First-principles data

At the PBEsol level, CsRbBr2F2 (I4mm) (at 2 GPa) shows a V/N of 26 Å³ per atom.
According to PET-OMat-S (machine-learned potential), Ga4C3 (R-3m) (-0.8% biaxial strain in the (0001) plane) has a V/N of 13 Å³ per atom.
At the MACE-MPA-0 (machine-learned potential) level, HfTi3N4 (Pmm2) shows a V/N of 10 Å³ per atom.
According to SCAN, MgPbSn2Te4 (P2/m) (+3% biaxial strain in the (001) plane) has a V/N of 32 Å³ per atom.
At the LDA level, Rb4OSe (P4/mmm) shows a V/N of 31 Å³ per atom.
At the WC level, HfSiC2 (P63mc) (at 10 GPa) shows a V/N of 12 Å³ per atom.
At the r2SCAN level, InGa3Sb4 (Amm2) shows a V/N of 30 Å³ per atom.
At the MACE-MPA-0 (machine-learned potential) level, MnCo2Zn4 (R-3m) (remark: doubtful: the cells may differ in a second way, such as a distortion that only some of them made, so their differences needn't come from the stated change) shows a V/N of 13 Å³ per atom.
According to SevenNet-l3i5 (machine-learned potential), Zn2SnSiBiAs3 (P1) has a V/N of 27 Å³ per atom.
According to LDA, Pb2Ge7Si3 (P3m1) has a V/N of 24 Å³ per atom.
According to vdW-DF2, Sc3RuAg2 (P4/mmm) has a V/N of 20 Å³ per atom.
According to PET-MAD-S 1.6+D3(BJ) (machine-learned potential), In5AlAs6 (P3m1) (-0.75% uniaxial strain along [1-100]) has a V/N of 27 Å³ per atom.
At the PBEsol level, In2Ga3P4Sb (R3m) (+0.8% biaxial strain in the (0001) plane) shows a V/N of 24 Å³ per atom.
At the PBEsol level, molybdenum monoboride (MoB) (I41/amd) shows a V/N of 10 Å³ per atom. In the lab, it shows a volume of 10.23 Å³/atom (diffraction).
According to HISS, Al2In2PAsSb2 (Cm) has a V/N of 28 Å³ per atom.
At the PBEsol level, β-YDS (C2/m) shows a V/N of 13 Å³ per atom. Measurements on it find a volume of 12.91 Å³/atom (100 K, diffraction).
At the rev-vdW-DF2 level, HfTeF2 (R3m) shows a V/N of 16 Å³ per atom.
At the HSE06 level, fergusonite LuNbO4 (C2/c) (-1% biaxial strain in the (001) plane) shows a V/N of 12 Å³ per atom.
According to HSE06+D3(BJ), AsBi5 (Cm) has a V/N of 31 Å³ per atom.
At the BEEF-vdW level, Nb2MoRu4Ir (P4/mmm) shows a V/N of 15 Å³ per atom.
According to MS-PBEl, Ti6Al2O (Fm-3m) has a V/N of 15 Å³ per atom.
At the HSE06 level, rhodium monoboride (RhB) (I41md) shows a V/N of 10 Å³ per atom.
According to r2SCAN, Nb10PbSi (C2/m) has a V/N of 18 Å³ per atom.
According to LDA, Ni5SbTe2 (I4/mmm) (at 2 GPa) has a V/N of 16 Å³ per atom.